According to r²SCAN+D4, TiOBr (space group Pmmn, No. 59) has a magnetic moment of 0.00 μB per atom.
At the HSE level, Ba3Si6O12N2 (space group P-3) shows a volume of 13.9 Å³ per atom.
According to r²SCAN+rVV10, Ge2SiAs3 (space group P-3m1) has a density of 5.91 g/cm³, an energy above competing phases of 203 meV/atom, a cohesive energy of 3.56 eV/atom and a states at Fermi level of 0.28 per eV per atom.
According to r²SCAN, Reuss's bound at 300 K, intermetallic YCu4Zn8 (space group I4/mmm, No. 139) has a Reuss bulk modulus at 300 K by r2SCAN of 101.8 GPa.
According to r²SCAN+rVV10, Ga5As3Te3 (space group Pmm2, No. 25) has a volume of 26.1 Å³ per atom.
At the r²SCAN level, intermetallic Ti4ZnIn3 (space group P4/mmm, No. 123) shows a shear modulus of 65 GPa and a Young's modulus of 162 GPa.
According to r²SCAN+rVV10, CrOF (space group Pmmn, No. 59) has a free path beyond which half of the heat is carried at 300 K by the Boltzmann equation in r2SCAN of 68.4 nm and a share of the heat-carrying phonons' scattering that is by four-phonon collisions at 300 K by the Boltzmann equation in r2SCAN of 9.3 %.
When Ba5Sb4 (Gd5Si4 type, Pnma) is measured, the density is 5.37 g/cm³ (X-ray density, X-ray diffraction). According to r²SCAN+rVV10, Ba5Sb4 (barium antimonide) (space group Cmce, No. 64) has a density of 5.32 g/cm³, an energy above competing phases of -38 meV/atom and a cohesive energy of 3.79 eV/atom.
According to r²SCAN, from the optical spectrum, intermetallic CaMgTl (space group P-62m, No. 189) has a plasma energy of the free electrons of 3.80 eV.
At the r²SCAN level, the (112) face of intermetallic Fe3Rh (space group P4/mmm, No. 123) shows a surface energy of 2.58 J/m².
According to derived from AMSET without the carriers' screening of phonons (r²SCAN's bands fitted to HSE06's, with spin-orbit coupling), and from the phonons' Boltzmann equation (r²SCAN), Cd2SeS (space group P3m1, No. 156) has a peak figure of merit with electrons at 600 K for the lattice scaled from 300 K of 0.064.
Experiment gives GaS (P63/mmc) a smallest direct gap of 2.92 eV (modulated reflectance at room temperature) and a density of 3.86 g/cm³ (hexagonal (lamellar)). At the HSE06+D3 level, β-GaS (space group P63/mmc) shows a theoretical least direct gap of 2.76 eV, a density of 4.05 g/cm³ and an energy above competing phases of -86 meV/atom.
At the r²SCAN+U level, TbCrGeO5 (space group Pbam) (remark: 4f moments left out) shows a largest atomic moment of 2.37 μB, a magnetisation of 0.00 T and a lead of parallel spins over the best other order of -38 meV per magnetic atom.
According to Boltzmann equation in r²SCAN, InZnAsTe (space group Pmm2, No. 25) (temperature: 300) has a mean lattice thermal conductivity in r2SCAN at 300 K of 9.08 W/(m K), a lattice thermal conductivity in its worst direction at 300 K by the Boltzmann equation in r2SCAN of 7.82 W/(m K), a ratio of the best direction's lattice thermal conductivity to the worst's at 300 K by the Boltzmann equation in r2SCAN of 1.31, a mean width of the phonons, as a share of their frequency, at 300 K by the Boltzmann equation in r2SCAN of 1.36 % and a share of the lattice thermal conductivity that is tunnelling between modes at 300 K by the Boltzmann equation in r2SCAN of 0.53 %.
According to r²SCAN, the (10-11) surface of Mn3TeO6 (space group R-3) has a surface energy of 0.69 J/m².
At the HSE level, GaCaON (space group Pca21, No. 29) (temperature: 300) shows a lattice thermal conductivity in its best direction at 300 K by the Boltzmann equation in HSE06 of 10.64 W/(m K), a mean lattice thermal conductivity with one isotope of each element at 300 K by the Boltzmann equation in HSE06 of 9.04 W/(m K), a share of the heat-carrying phonons' scattering that is by four-phonon collisions at 300 K by the Boltzmann equation in HSE06 of 9.4 %, a free path beyond which half of the heat is carried at 300 K by the Boltzmann equation in HSE06 of 14.8 nm, a lattice thermal conductivity along a at 300 K by the Boltzmann equation in HSE06 of 9.00 W/(m K) and a lattice thermal conductivity along b at 300 K by the Boltzmann equation in HSE06 of 7.15 W/(m K).
At the r²SCAN level, the (0001) surface of TbNb6Sn6 (space group P6/mmm) shows a work function of 5.00 eV.
At the r²SCAN with independent particles and r²SCAN0's gap, where absorption reaches 1 per μm level, La5Si3O13 (space group P63/m, No. 176) (gap: own, wavelength: 589, thickness: 500) (remark: by direct transitions alone, 0.40 eV above the indirect gap) shows a photon energy at which absorption reaches 1 per μm of 1.99 eV.
At the DD-r²SCANH with spin-orbit coupling level, GaGeBr (space group Cmcm, No. 63) shows a theoretical band gap of 1.06 eV.
At the r²SCANh level, Zn5TeSe4 (space group I-4m2, No. 119) (remark: without LO-TO splitting) shows a highest zone-center phonon of 237 cm⁻¹.
According to r²SCAN+rVV10, with HSE06's ε∞, Gd3InO6 (gadolinium indium oxide) (space group R-3, No. 148) has a static dielectric constant of 12.1.
At the r²SCAN+rVV10 level, BaY2Te4 (barium yttrium telluride) (space group Pnma, No. 62) shows a bulk modulus of 44 GPa.
At the PBEsol with the coupling to phonons level, ScZrRu2 (space group Fm-3m) shows a Sommerfeld coefficient γ of 4.10 mJ/(mol K²).
At the r²SCAN+rVV10 level, Ba2Ta2O7 (space group Cmcm) shows a magnetic moment of 0.00 μB per atom.